Calculated properties

PBEsol predicts that TiN (at 1.5 GPa) has a lattice constant a of 4.197 Å, a density of 5.559 g/cm³, a mean distance to the nearest neighbour of 2.099 Å, a shortest distance from N to its first shell of neighbours of 2.099 Å, a longest distance from N to its first shell of neighbours of 2.099 Å and a change in volume of -0.488 %. Experimentally, TiN (Fm-3m) at ambient pressure has a density of 5.43 g/cm³ (theoretical density). Experimentally, TiN (cubic, Fm-3m) at ambient pressure has a = 4.24 Å (298 K).

PBEsol gives antiperovskite Ca₃NSb a lattice constant a of 4.811 Å, a density of 3.818 g/cm³, a mean distance to the nearest neighbour of 2.605 Å, a shortest distance from Ca to its first shell of neighbours of 2.405 Å and a longest distance from Ca to its first shell of neighbours of 2.405 Å. In experiments on it, a = 4.854 Å (cubic antiperovskite).

PBEsol predicts that fluorite-type PtSn₂ (ε_[111] = -3%, uniaxial) has a lattice constant a of 6.441 Å, a density of 10.76 g/cm³, a mean distance to the nearest neighbour of 2.741 Å, a shortest distance from Pt to its first shell of neighbours of 2.741 Å, a longest distance from Pt to its first shell of neighbours of 2.805 Å and a mean transverse strain of 1.091 %. Measurements on unstrained PtSn2 (fluorite type, Fm-3m) find a = 6.425 Å.

PBEsol gives BaSn (No. 63) a lattice constant a of 5.269 Å, a lattice constant b of 12.49 Å, a lattice constant c of 4.633 Å, a density of 5.579 g/cm³ and a mean distance to the nearest neighbour of 3.272 Å. In experiments on it, a = 5.31, b = 12.485, c = 4.65 Å (diffraction, on the paper's own axes).

PBEsol gives cubic Laves phase LaAl2 (Fd-3m) a lattice constant a of 8.062 Å, a density of 4.889 g/cm³ and a mean distance to the nearest neighbour of 3.014 Å. As measured, LaAl2 (Fd-3m) has a = 8.149 Å (powder XRD) and a density of 4.74 g/cm³ (X-ray density).

PBEsol gives In₂AlN₃ (No. 119) a lattice constant a of 3.366 Å, a lattice constant c of 14.38 Å, a density of 6.087 g/cm³ and a mean distance to the nearest neighbour of 2.035 Å.

PBEsol predicts that Ag has a lattice constant a of 4.055 Å, a density of 10.75 g/cm³, a mean distance to the nearest neighbour of 2.867 Å, a shortest distance from Ag to its first shell of neighbours of 2.867 Å and a longest distance from Ag to its first shell of neighbours of 2.867 Å. Experimentally, it has a = 4.09 Å (fcc) and a density of 10.5 g/cm³ (pure).

PBEsol predicts that NiSi2 (Fm-3m) (at 2 GPa) has a lattice constant a of 5.367 Å, a density of 4.935 g/cm³, a mean distance to the nearest neighbour of 2.324 Å, a shortest distance from Ni to its first shell of neighbours of 2.324 Å, a longest distance from Ni to its first shell of neighbours of 2.324 Å and a change in volume of -1.216 %. Experiment gives NiSi2 (Fm-3m) at ambient pressure a density of 4.93 g/cm³. Experiment gives NiSi2 (cubic Fm-3m) at ambient pressure a = 5.406 Å (diffraction).

PBEsol predicts that Ti₂HfCN₂ (No. 107) has a lattice constant a of 3.070 Å, a lattice constant c of 13.15 Å, a density of 8.421 g/cm³ and a mean distance to the nearest neighbour of 2.102 Å.

PBEsol predicts that ZnO (ε_biax = +1.5% in the (0001) plane) has a lattice constant a of 3.280 Å, a lattice constant c of 5.133 Å, a density of 5.652 g/cm³, a mean distance to the nearest neighbour of 1.980 Å, a shortest distance from Zn to its first shell of neighbours of 1.980 Å and a longest distance from Zn to its first shell of neighbours of 1.987 Å. In experiments on unstrained ZnO (P63mc), a = 3.25, c = 5.21 Å. In experiments on unstrained ZnO (hexagonal (6mm), P63mc), the density is 5.68 g/cm³ (single crystal).

PBEsol gives rutile SnO₂ (ε_biax = +3% in the (001) plane) a lattice constant a of 4.914 Å, a lattice constant c of 3.153 Å, a density of 6.575 g/cm³, a mean distance to the nearest neighbour of 2.070 Å, a shortest distance from Sn to its first shell of neighbours of 2.070 Å and a longest distance from Sn to its first shell of neighbours of 2.133 Å. When unstrained SnO2 (P42/mnm) is measured, the density is 7 g/cm³ (288 to 298 K). When unstrained SnO2 (tetragonal, P42/mnm) is measured, a = 4.737, c = 3.185 Å.

PBEsol predicts that vacancy-ordered double perovskite Cs₂SnCl₆ (at 3 GPa) has a lattice constant a of 9.821 Å, a density of 4.187 g/cm³, a mean distance to the nearest neighbour of 2.665 Å, a shortest distance from Cl to its first shell of neighbours of 2.434 Å, a longest distance from Cl to its first shell of neighbours of 2.434 Å and a change in volume of -14.47 %. When Cs2SnCl6 (K2PtCl6 type (J1_1), Fm-3m) at ambient pressure is measured, a = 10.37 Å.

PBEsol gives half-Heusler YNiSb (at 2 GPa) a lattice constant a of 6.232 Å, a density of 7.393 g/cm³, a mean distance to the nearest neighbour of 2.698 Å, a shortest distance from Ni to its first shell of neighbours of 2.698 Å, a longest distance from Ni to its first shell of neighbours of 2.698 Å and a change in volume of -1.847 %. As measured, YNiSb (F-43m) at ambient pressure has a = 6.312 Å (diffraction).

PBEsol gives La₂O₂Se (No. 164) a lattice constant a of 4.046 Å, a lattice constant c of 7.093 Å, a density of 6.420 g/cm³, a mean distance to the nearest neighbour of 2.531 Å and a mean distance from Se to its 6 nearest neighbours of 3.102 Å. Experiment gives it a = 4.07, c = 7.124 Å (diffraction).

PBEsol gives Li2CuSn (F-43m) a lattice constant a of 6.210 Å, a density of 5.439 g/cm³ and a mean distance to the nearest neighbour of 2.689 Å. When it is measured, a = 6.282 Å (powder X-ray diffraction).

PBE+D3(BJ) predicts that 2H-SnS₂ (No. 164) has a lattice constant a of 3.671 Å, a lattice constant c of 5.794 Å, a density of 4.489 g/cm³ and a mean distance to the nearest neighbour of 2.585 Å. Experimentally, it has a = 3.639, c = 5.868 Å (berndtite C6) and a density of 4.5 g/cm³ (hexagonal).